Simulation summary

| formula | space group | case | functional | remark | V/N [Å3/atom] | experimental value |
|---|---|---|---|---|---|---|
| Fe1 Ge2 Sc2 Sn4 | I4/mmm, #139 | - | hybrid DFT (HSE06) | - | 21.0 | - |
| Hg1 Mg1 Se3 Zn1 | P6_3mc, #186 | under 6 GPa | PET-OMat-S+D3(BJ) (machine-learned potential) | - | 23.6 | - |
| C1 Mo3 N2 Ti3 | P31m, #157 | - | DFT (r2SCAN) | - | 12.3 | - |
| C2H18CdN2O12S2 | P-1, #2 | +0.8% (001) biaxial strain | rVV10 | - | 9.2 | unstrained C2H18CdN2O12S2 (P-1): volume = 9.09 Å³/atom (293 K, diffraction) |
| Sc4Sb2SiP | P-3m1 | - | MACE-MPA-0 (machine-learned potential) | - | 22.2 | - |
| Pt2Pd3Cu | P4/mmm | +0.8% uniaxial strain along [100] | EAM (force field) | - | 14.3 | - |
| anti-Ruddlesden–Popper Ca4Bi2O | - | +4.5% (100) biaxial strain | DFT-PBEsol | - | 27.6 | - |
| Al6 Co1 Cu3 Ni2 | Pm, #6 | - | PET-OMat-S (machine-learned potential) | - | 12.5 | - |
| C1 O2 | P4_2/mnm, #136 | under 2 GPa | PBEsol+D3 | - | 12.0 | C1 O2 (Pa-3) at ambient pressure: volume = 14.82 Å³/atom (150 K, diffraction) |
| orthorhombic MnAl6 | - | - | DFT-PBEsol | - | 15.1 | - |
| Au4CoSn2S7 | C2 | - | hybrid DFT (HSE06) | not the ground state | 26.3 | - |
| La2Si2O7 | C2/m | - | DFT-PBEsol | - | 14.7 | La2Si2O7 (P-1): volume = 13.17 Å³/atom (diffraction) |
| Al1 In1 Se1 Te3 Zn1 | P1, #1 | - | DFT-PBEsol | - | 29.7 | - |
| Y3O | P6322 | - | SevenNet-l3i5 (machine-learned potential) | - | 22.0 | - |
| CrGa | Pm-3m | -1.6% uniaxial strain along [111] | MACE-MPA-0 (machine-learned potential) | - | 14.4 | unstrained CrGa (R-3m): volume = 13.78 Å³/atom (diffraction) |
| BaY2O2 | I4/mmm | - | DFT (LDA) | - | 26.3 | - |